Simulation summary

MnNi₄In (P6₃mc) by r²SCAN → volume 12.7 Å³/atom
RbNaMoO₄ (Pna2₁) by r2SCANh → volume 19.3 Å³/atom
Cr2TaWO8 (Cmmm) by r²SCAN → volume 10.7 Å³/atom
BaAl2O4 (P6322) by HSE → volume 14.9 Å³/atom [experimental value: volume = 14.82 Å³/atom (diffraction)]
Ba2InReO6 (Fm-3m) by r²SCAN → volume 14.0 Å³/atom
Ir₂Sb (Fm3̄m) by GGA-PBE → volume 18.6 Å³/atom
Cs₂NaTlBr₆ (Fm3̄m) by r²SCAN → volume 36.0 Å³/atom
BaCo₂O₄ (P2₁/m) by HSE → volume 12.2 Å³/atom